1. cubic double perovskite Ba₂MgWO₆, on the r2SCAN structure: HSE06 with spin-orbit coupling calculated smallest direct gap 4.38 eV
2. Pt₂Al₃ (space group P3̄m1, No. 164): PET-OMATPES (a learned potential that was trained on r2SCAN), at its own relaxed structure and not DFT's heat of formation -1.09 eV/atom [experiment: formation enthalpy -475 kJ/mol, or -0.9846 eV/atom (quoted from the de Boer and Pretorius compilations)]
3. AlOCl (space group Pmmn): r²SCAN heat of formation -2.64 eV/atom [experiment: formation enthalpy -794.8 kJ/mol, or -2.746 eV/atom (powder, 298 K, solution calorimetry)]
4. BaPd(IO₃)₄ (space group P1, No. 1), on the r2SCAN structure: evGW0 calculated smallest direct gap 4.62 eV [experiment: band gap 1.97 eV (UV-vis diffuse reflectance)]
5. B20 RuGe (space group P2₁3, No. 198): PBE0 calculated band gap Eg 1.27 eV [experiment: band gap 0.15 eV (B20 cubic, ceramic, electrical resistivity)]
6. brucite Mg(OH)2 (space group P-3m1): r²SCAN calculated smallest direct gap 5.21 eV
7. Ba₂V₂Te₂O₁₁ (space group P2₁/m, No. 11): LAK cell parameter a 7.592 Å, b lattice parameter 7.723 Å, cell length c 9.701 Å, angle between the a and c axes 93.65 degrees
8. SmCrO₃ (space group Pnma, No. 62): optB88-vdW (remark: 4f levels left out) calculated band gap Eg 1.52 eV
9. Co₂FeGa (space group Fm3̄m, No. 225): rev-vdW-DF2 local spin moment on Co 1.21 Bohr magnetons, local spin moment on Fe 2.76 Bohr magnetons
10. cubic vacancy-ordered double perovskite Rb₂TeI₆, on the r2SCAN+rVV10 structure: LC-ωPBE calculated band gap Eg 5.31 eV [experiment: Rb2TeI6 (P4/mnc): optical gap 1.46 eV (300 K, diffuse reflectance)]
11. La₄Cu₆MnS₁₀ (space group P1̄, No. 2): GGA-PBE net spin moment 0.24 Bohr magnetons per atom
12. olivine-type Cd₂GeO₄ (space group Pnma, No. 62): PBE0 heat of formation -1.43 eV/atom
13. Na2Ti2Sb2O (space group I4/mmm): r2SCAN+D3 heat of formation -1.27 eV/atom
14. CeB4 (space group P4/mbm): r²SCAN energy of cohesion 6.40 eV/atom
15. zircon-type YAsO₄ (space group I4₁/amd, No. 141): HSEsol calculated smallest direct gap 6.24 eV
16. tetragonal PbTiO₃: HSE heat of formation -2.39 eV/atom [experiment: formation enthalpy -1198.7 kJ/mol, or -2.4847 eV/atom (macedonite, 298.15 K)]
17. RbCu₂VS₄ (space group Ama2, No. 40): vdW-DF3-opt2 calculated smallest direct gap 1.20 eV [experiment: band gap 1.45 eV (optical measurement)]
18. green phase BaY₂CuO₅: B3LYP high-frequency dielectric constant ε∞ 4.19
19. Nb (space group Im3̄m, No. 229): GGA-PBEsol longitudinal sound velocity 5.01 km/s, transverse elastic wave velocity 1.78 km/s, Debye temperature 223 K [experiment: longitudinal speed of sound 4.92 km/s (polycrystal, 293 K), transverse speed of sound 2.092 km/s (293 K), Debye temperature 277 K (low-temperature limit)]
20. bromargyrite (AgBr): SCAN shear modulus of a randomly oriented polycrystal 10.8 GPa, Young's modulus (isotropic average) 30.0 GPa, isotropic transverse contraction ratio 0.394, single-crystal elastic constant C11 67.8 GPa, single-crystal elastic constant C12 36.7 GPa, single-crystal elastic constant C13 36.7 GPa [experiment: shear modulus 8.89 GPa (rock salt, 298 K, Hill average of single-crystal constants, ultrasonic pulse), Young's modulus 24.7 GPa, Poisson's ratio 0.398 (rock salt, 298 K, Hill average of single-crystal constants, ultrasonic pulse), C11 56 GPa (NaCl structure), C12 33 GPa (single crystal, 293 K, ultrasonic)]
21. pyrite-type MnSe2 (space group Pa-3): RPBE calculated band gap Eg 0.34 eV
22. rocksalt LiBr (space group Fm3̄m, No. 225): optB86b-vdW (remark: without LO-TO splitting) ω_max(Γ) 175 cm-1 [experiment: LiBr (Fm-3m): highest zone-centre phonon 170 cm⁻¹ (film, far-infrared transmission)]
23. HoPt₃ (space group Pm3̄m, No. 221): SCAN V/N 16.5 A^3/atom [experiment: volume 16.71 Å³/atom (diffraction)]
24. TlPbI₃ (space group Cmcm, No. 63): RPBE V/N 49.2 A^3/atom [experiment: volume 40.81 Å³/atom (diffraction)]